{"formula": "ordered Zr0.5Ti0.5Se2", "sg": "P-4m2, no. 115", "xc": "PW91", "remark": "doubtful: the gap is so narrow that the bands may be crossed or inverted", "theoretical minimum direct band gap [eV]": 0.089}
{"formula": "cubic KTaO3", "case": "-1.6% biaxial strain in the (001) plane", "xc": "GW (G₀W₀@LDA)", "theoretical minimum direct band gap [eV]": 4.359, "experimental value": "unstrained KTaO3 (Pm-3m): smallest direct gap 4.15 eV (295 K, spectroscopic ellipsometry)"}
{"formula": "GaAlS3", "sg": "R-3, no. 148", "xc": "HSE06@PBE", "theoretical minimum direct band gap [eV]": 2.473}
{"formula": "GeC5Si2", "sg": "Cm, no. 8", "case": "+2% uniaxial strain along [100]", "xc": "HSE06@PBE", "theoretical minimum direct band gap [eV]": 2.528}
{"formula": "α-NaVO3", "sg": "C2/c", "case": "+1% biaxial strain in the (100) plane, other dimensions held", "xc": "r2SCAN", "theoretical minimum direct band gap [eV]": 3.673, "experimental value": "unstrained NaVO3 (C2/c): band gap 3.1 eV (powder, 295 K, diffuse reflectance)"}
{"formula": "CaFCl", "sg": "P4/nmm, no. 129", "case": "+1.5% biaxial strain in the (001) plane", "xc": "optB88-vdW", "theoretical minimum direct band gap [eV]": 5.827}
{"formula": "ordered GeS0.5Te0.25Se0.25", "sg": "Pm, no. 6", "xc": "HSEsol", "theoretical minimum direct band gap [eV]": 1.204}
{"formula": "CsNbWO6", "sg": "Imma, no. 74", "xc": "PBE", "theoretical minimum direct band gap [eV]": 2.994}
{"formula": "ordered Ge1.5Si1.5N4", "sg": "R3, no. 146", "xc": "PBE0@PBE", "theoretical minimum direct band gap [eV]": 5.160}
{"formula": "ordered In0.5Ga0.5Se", "sg": "P-6m2, no. 187", "xc": "PBE+D3", "theoretical minimum direct band gap [eV]": 0.372}
{"formula": "ordered BeSe0.75S0.25", "sg": "P-43m, no. 215", "case": "-3% biaxial strain in the (111) plane", "xc": "HSE06@PBE", "theoretical minimum direct band gap [eV]": 3.182}
{"formula": "Ge2N2O", "sg": "Cmc21, no. 36", "case": "-1.5% uniaxial strain along [001]", "xc": "PBEsol", "theoretical minimum direct band gap [eV]": 2.882}
{"formula": "Al2AsP", "sg": "P3m1", "xc": "HSE06@PBE", "theoretical minimum direct band gap [eV]": 2.858}
{"formula": "ordered AlP0.75As0.25", "sg": "Amm2, no. 38", "case": "-1.2% uniaxial strain along [010]", "xc": "HSE06", "theoretical minimum direct band gap [eV]": 2.186}
{"formula": "ordered Ga0.5Al0.5N", "sg": "P3m1, no. 156", "xc": "LDA (VWN)", "theoretical minimum direct band gap [eV]": 2.707}
{"formula": "TiO2", "sg": "P3221, no. 154", "xc": "HSE06", "theoretical minimum direct band gap [eV]": 5.040, "experimental value": "TiO2 (anatase, I41/amd): smallest direct gap 3.5 eV"}